formula & symmetry & case & functional & remark & result & experiment \\
\hline
Pb3Cd3STe5 & Pmmm & - & MACE-MPA-0 (machine-learned potential) & - & volume 31.3 Å³ per atom & - \\
bcc Ru & - & pressure: 4 GPa & PBEsol & - & calculated band gap 0.00 eV & Ru (hexagonal, P63/mmc) at ambient pressure: band gap = 0 eV (a metal, no gap) \\
Zr3N2 & R-3c & -0.5% isotropic strain within the (10-10) plane & PBEsol & - & volume 14.0 Å³ per atom & - \\
MoNbAs2 & Pmm2 & +2% isotropic strain within the (010) plane & PET-OMAD-S (machine-learned potential) & - & energy relative to the unstrained cell 8.281 meV/atom; mean in-plane stress, positive in tension 3.874 GPa & - \\
ordered In0.75Ga0.25Te0.25Se0.75 & P3m1 & shear strain of +0.75% between the [11-20] and [1-100] directions & PBE+D3(BJ) & doubtful: the gap is so narrow that the bands may be crossed or inverted & calculated smallest direct gap 0.110 eV & - \\
In6P5Sb & Cm & uniaxial strain ε = -0.5% along [100] & PBEsol & - & lattice constant a 18.34 Å; lattice constant b 4.233 Å; lattice constant c 8.494 Å; density 4.996 g/cm³; mean distance to the nearest neighbour 2.564 Å; shortest distance from P to its first shell of neighbours 2.535 Å & - \\
Ag2Li3F5 & Immm & +0.8% isotropic strain within the (001) plane & r²SCAN & - & hole mass (harmonic mean over directions) 2.441 m_e & - \\
RuCa2O4 & I4/mmm & - & SevenNet-l3i5 (machine-learned potential) & - & volume 12.9 Å³ per atom & RuCa2O4 (Pbca): volume = 12.69 Å³/atom (diffraction) \\
CuCo & P-6m2 & - & SevenNet-0 (machine-learned potential) & - & shear modulus (Hill average) 48.11 GPa; Young's modulus (Hill average) 129.8 GPa; elastic constant C11 226.9 GPa; elastic constant C12 132.1 GPa; elastic constant C13 85.81 GPa; elastic constant C33 231.3 GPa & - \\
AuInO & P4222 & - & r²SCAN & - & density of states within about 0.4 eV of the Fermi level 0.212 states/eV per atom & - \\
Ru2LaP2 & I4/mmm & - & PBEsol & - & resistivity times mean free path, ρλ (along c) 8.262 10⁻¹⁶ Ω m² & - \\
TaNb2C3 & Immm & - & PBE & - & lattice constant a 3.170 Å; lattice constant b 4.475 Å; lattice constant c 9.516 Å; density 9.907 g/cm³; mean distance to the nearest neighbour 2.233 Å; shortest distance from Ta to its first shell of neighbours 2.228 Å & - \\
ordered Zr0.5Ti0.5SnS4 & - & nanosheet & r²SCAN & - & electron affinity 6.31 eV & - \\
ZrHfN2O & Cm & +4.5% isotropic strain within the (010) plane & MACE-MPA-0 (machine-learned potential) & - & energy relative to the unstrained cell 51.98 meV/atom; mean in-plane stress, positive in tension 13.96 GPa & - \\
NiZnSnO4 & Imma & - & PBE+U & - & largest spin moment on one atom 1.780 μB & - \\
YAlO3 & R3m & - & vdW-DF & - & hole mass (harmonic mean over directions) 2.124 m_e & - \\
InCo3BiS2 & R-3m & +1.5% biaxial strain in the (0001) plane & PBEsol & - & net moment 0.12 μB per atom & - \\
NbMo2S5Se & - & nanosheet & PBEsol & doubtful: it includes the strain energy of another functional's geometry & energy of formation -0.97 eV per atom & - \\
CdPb3Te4 & Imma & - & GFN1-xTB (tight binding) & - & volume 29.9 Å³ per atom & - \\
BiTe & P-3m1 & -2% isotropic strain within the (0001) plane & PBE+D3(BJ) & - & lattice constant a 4.330 Å; lattice constant c 24.31 Å; density 8.496 g/cm³; mean distance to the nearest neighbour 3.081 Å; shortest distance from Te to its first shell of neighbours 3.054 Å; longest distance from Te to its first shell of neighbours 3.488 Å & unstrained BiTe (P-3m1): a = 6.47 Å (298 K); unstrained BiTe (tsumoite, hexagonal, P-3m1): density = 8.16 g/cm³ \\
Cs2Se & Fdd2 & - & SevenNet-0 (machine-learned potential) & - & volume 50.1 Å³ per atom & - \\
vacancy-ordered double perovskite SnRb2Cl6 & Fm-3m & - & PBE & - & mean electron mass 0.58 electron masses & - \\
TaScY2O7 & Cmmm & constrained to the La2ScTaO7 lattice & HSEsol & - & calculated smallest direct gap 4.520 eV & - \\
AlB3As4 & Pmm2 & pressure: 1.5 GPa & r²SCAN+D3(BJ) & - & volume 19.1 Å³ per atom & - \\
ilmenite SnCdO3 & - & uniaxial strain ε = +3% along [0001] & LDA & - & volume 12.9 Å³ per atom & - \\
MnCoP & P-62m & - & SevenNet-l3i5 (machine-learned potential) & - & bulk modulus 128 GPa & - \\
ZrTiTa2Ir4Si4 & Pm & -1% biaxial strain in the (001) plane & PBE & - & longest distance from Ti to its first shell of neighbours 2.997 Å; strain normal to the (001) plane 0.796 % & - \\
SnSi5C6 & P3m1 & - & revPBE & - & calculated smallest direct gap 2.549 eV & - \\
Pt8GeSi7 & Pm & -2.25% biaxial strain in the (010) plane, other dimensions held & r²SCAN & - & mean distance to the nearest neighbour 2.405 Å; shortest distance from Pt to its first shell of neighbours 2.384 Å; longest distance from Pt to its first shell of neighbours 2.927 Å & - \\
Co8MoNbTa2 & P3m1 & uniaxial strain ε = -0.8% along [0001] & PET-OMat-S (machine-learned potential) & - & volume 12.4 Å³ per atom & - \\
Sb2SeTe2 & - & sheet, +3% biaxial strain in its plane & LDA & - & calculated smallest direct gap 0.744 eV & - \\
ordered In0.5Ga0.5Se & R3m & pressure: 2 GPa & SevenNet-0+D3(BJ) (machine-learned potential) & - & volume 25.6 Å³ per atom & - \\